Simulation summary

With r2SCAN+rVV10, we obtain for MgGe2Te3 [P-3m1, trigonal] an atomic volume of 26.4 Å^3/atom.
Calculations on a BaSiSe2S(011) slab [Pnma, orthorhombic] with r2SCAN yield a surface energy of 0.29 J/m^2.
Calculations on SnH6C2P2O6 [P63] with r2SCAN+rVV10 yield a magnetic moment of 0.00 Bohr magnetons per atom.
With r2SCANh, we obtain for K2PdS [Cmcm, orthorhombic] an atomic volume of 24.8 Å^3/atom.
With HSE06, we obtain for MgTiN2 [R-3m] a magnetic moment of 0.00 Bohr magnetons per atom.
Calculations on TaV2Au2C2 [P6_3/mmc, hexagonal] with r2SCAN yield a ΔHf of -0.42 eV atom⁻¹.
Calculations on Zn5Re2N8 [P-42m, tetragonal] with r2SCAN yield a magnetic moment of 0.00 Bohr magnetons per atom.
Calculations on Ba3ZnO [Cmcm, orthorhombic] with r2SCAN yield an atomic volume of 32.6 Å^3/atom.
With r2SCAN, we obtain for Sr4Al6O13 [I-43m, cubic] a density ρ of 3.21 g/cm3, a signed distance to the hull of all other phases (positive above) of 40 meV atom⁻¹ and a cohesive energy per atom of 6.12 eV atom⁻¹.
Calculations on GaRh3Se6 [I4_1/amd, tetragonal] (elements: metals) with r2SCAN yield a lowest formation energy of an AB + BA antisite defect pair of 0.92 eV.
Calculations on SnMo6S8 Chevrel phase with r2SCAN yield a computed electronic band gap of 0.00 eV. Experiment gives it a band gap of 0 eV (a metal, no gap).
Calculations on Ag2Pd2O7 [Fd-3m] with r2SCAN yield a ΔHf of -0.25 eV atom⁻¹.
With r2SCAN, we obtain for the (11-20) surface of Zr3WRe5 [R-3] a workfunction of 3.87 eV.
With r2SCAN+rVV10, we obtain for a Tl2BaSiS4(100) slab [P2_1/c, monoclinic] an ionization potential (semilocal DFT) of 5.27 eV and an EA (semi-local DFT) of 2.61 eV.
Calculations on W3SbSe5 [Pm] with r2SCAN+rVV10 yield a density ρ of 9.34 g/cm3, a signed distance to the hull of all other phases (positive above) of 136 meV atom⁻¹, a cohesive energy per atom of 4.99 eV atom⁻¹ and a N(EF) of 0.31 per eV per atom.
Calculations on a Li2MgSn2Se4(10-17) slab [R3m, rhombohedral] with r2SCAN+rVV10 yield a surface energy of 0.39 J/m^2.
Calculations on Rb2TiO3 [C2/c, monoclinic] with r2SCAN yield a shear modulus G of 7 GPa and an elastic modulus (E) of 19 GPa.
With r2SCAN, we obtain for the (10-10) surface of LiCu3 [P63/mmc] a workfunction of 3.86 eV.
With DD-RSH-CAM with spin-orbit coupling, we obtain for As2O5 [P4_12_12, tetragonal] a computed difference between the lowest direct and fundamental band gaps (E_dir − Eg) in DD-RSH-CAM of 0.00 eV.
Calculations on Na5Au3Hf4O12 [P-62m] with HSE06 yield a computed direct gap Eg^dir of 3.20 eV and a computed E_gap with SO coupling of 3.05 eV.
Calculations on Ca6RuO8 [Fm-3m, cubic] with r2SCAN yield a density ρ of 3.72 g/cm3, a signed distance to the hull of all other phases (positive above) of 10 meV atom⁻¹ and a cohesive energy per atom of 5.60 eV atom⁻¹.
Calculations on SrHgCd2GeS6 [Cc, monoclinic] with HSE06 yield an atomic volume of 26.0 Å^3/atom.
With r2SCAN, we obtain for YNiSi2 [Cmcm, orthorhombic] a ΔHf of -0.87 eV atom⁻¹.
With r2SCAN, we obtain for La17GdO24ICl5 [P1, triclinic] (remark: the magnetic order is undecided) a magnetic moment of 0.15 Bohr magnetons per atom.
Calculations on Tl2HfO3 [Cmcm, orthorhombic] with HSE06 yield a computed electronic band gap of 2.88 eV.
With r2SCAN, we obtain for Cs5Mo4AsO16 [P-1, triclinic] (non-spin-polarized) a computed electronic band gap of 3.77 eV.
Calculations on a Sc6GeC2Se3(10-1) slab [C2/m, monoclinic] with r2SCAN yield an adsorption energy of intact NH3 (r²SCAN) of -1.06 eV.
Calculations on Nd6ThSe8 [Fm-3m] with r2SCAN yield a density ρ of 6.82 g/cm3, a signed distance to the hull of all other phases (positive above) of 20 meV atom⁻¹ and a N(EF) of 0.56 per eV per atom.
Calculations on MnHfO3 [R-3, rhombohedral] with r2SCAN+U+rVV10 yield a shear modulus G of 60 GPa and an elastic modulus (E) of 160 GPa.
With r2SCAN, we obtain for Sr2VO3N [P2_1/c, monoclinic] a ΔHf of -2.66 eV atom⁻¹.
Calculations on In7As5Te3 [R3m, rhombohedral] with r2SCAN+rVV10 yield a ΔHf of -0.37 eV atom⁻¹.
With r2SCAN (on a learned potential's structures, which DFT didn't relax again where its forces were small, with any size correction from that potential's own relaxations), we obtain for Ca2CoFeO5 [Ima2, orthorhombic] (ion: Cu, by: interstitial, directions: 1) an interstitial Cu migration barrier along the lowest-energy path of 0.37 eV.